With r2SCAN meta-GGA, we obtain for cubic Ba3Co4Ge4 in No. 217 (remark: doubtful: a missing or small moment may come from starting with too little spin, or none) a density of states within about 0.4 eV of the Fermi level of 0.745 states/eV per atom.
With DFT (PBEsol), we obtain for Co substituting for Pd in MgScPd4Ga2 in P4/mmm (1 in 16) a density of states within about 0.4 eV of the Fermi level of 0.496 states/eV per atom, a spin polarisation near the Fermi level of -1.63 %, a net spin moment of the cell of 0.422 μB and a largest spin moment on one atom of 0.412 μB.
With DFT (PBEsol), we obtain for tetragonal LaMnGe in No. 129 (remark: doubtful: it relaxed to a cell whose proportions differ from the given one's by over 8%) a density of states within about 0.4 eV of the Fermi level of 0.917 states/eV per atom, a spin polarisation near the Fermi level of -43.97 % and a largest spin moment on one atom of 1.988 μB. Experimentally, it has an ordered moment of 3.58 μB (for Mn, 2 K, neutron powder diffraction).
With optB86b-vdW, we obtain for Pt2Al in Pnma a density of states within about 0.4 eV of the Fermi level of 0.363 states/eV per atom.
With HSE06 hybrid DFT, we obtain for the point defect V_{Rh}⁰ in rhombohedral Hf2Ti3Rh in No. 166 (24-atom simulation cell) a density of states within about 0.4 eV of the Fermi level of 0.952 states/eV per atom.
Calculations on the point defect V_{Fe}⁰ in tetragonal FeAl5 in No. 140 (24-atom simulation cell) with HSE06 hybrid DFT yield a density of states within about 0.4 eV of the Fermi level of 0.350 states/eV per atom.
Calculations on the point defect Cu_{i}⁰ in rhombohedral TiGaF6 in No. 148 (32-atom simulation cell) with HSE06 hybrid DFT yield a density of states within about 0.4 eV of the Fermi level of 0.050 states/eV per atom, a spin polarisation near the Fermi level of 29.16 %, a net spin moment of the cell of 3 μB and a largest spin moment on one atom of 0.786 μB.
Calculations on monoclinic IrCo3Ni4 in No. 12 with optPBE-vdW yield a density of states within about 0.4 eV of the Fermi level of 1.278 states/eV per atom, a spin polarisation near the Fermi level of -49.16 % and a largest spin moment on one atom of 1.668 μB.